Calculated properties

At the HSE06+D3 level, ScSiSe3 (space group R-3) shows a volume of 24.9 Å³/atom.
According to SevenNet-0 (machine-learned potential), Pb5Bi2O2 (space group P4/mmm) (remark: doubtful: it relaxed to a cell whose proportions differ from the given one's by over 8%) has a lowest optical phonon at the zone centre (negative if imaginary) of -110.3 cm⁻¹.
According to optPBE-vdW, Co3Sn2 (space group P4/mmm) has a largest spin moment on one atom of 1.697 μB.
At the RPA@r2SCAN level, HgSbP (space group R3m) (remark: doubtful: it includes the strain energy of another functional's geometry) shows a formation energy of 0.16 eV/atom.
According to r²SCAN, Ba3Ge4 (space group Cmmm) (-1.5% biaxial strain in the (001) plane) (remark: doubtful: the gap is so narrow that the bands may be crossed or inverted) has a calculated smallest direct gap of 0.170 eV.
According to r²SCAN, CrRu3 (space group Pm-3m) (+1.6% [001] uniaxial strain) has a density of states within about 0.2 eV of the Fermi level of 1.022 states/eV per atom, a mean Fermi velocity of 4.560 10⁵ m/s, an energy relative to the unstrained cell of 3.038 meV/atom and a uniaxial stress, positive in tension of 4.492 GPa.
At the rigid-ion Morse (force field) level, NiTiO3 (space group R3) shows a volume of 10.4 Å³/atom. In experiments on NiTiO3 (R-3), the volume is 10.08 Å³/atom (diffraction).
At the rVV10 level, NbSn2Se2Te4 (space group P3m1) shows a volume of 28.9 Å³/atom.
According to HSE06+D3, n-decane (C10H22) (P = 1.5 GPa) (remark: doubtful) has a hole mass (harmonic mean over directions) of 2.103 m_e.
According to HSE06, Ti6C3S2 (space group C2/m) (under biaxial strain of -2% in the (100) plane) has a calculated band gap of 0.00 eV.
At the MACE-MPA-0+D3(BJ) (machine-learned potential) level, In2Sc3GaN6 (space group Pm) shows a shear modulus (Hill average) of 109.5 GPa, a Young's modulus (Hill average) of 276.1 GPa, a Poisson's ratio (Hill average) of 0.261, a longitudinal speed of sound in a polycrystal of 7.336 km/s, a transverse speed of sound in a polycrystal of 4.173 km/s and an elastic Debye temperature of 613.5 K.
At the PBEsol+D3 level, PN2Br5 (space group P1) shows a mean electron effective mass of 1.39 m_e.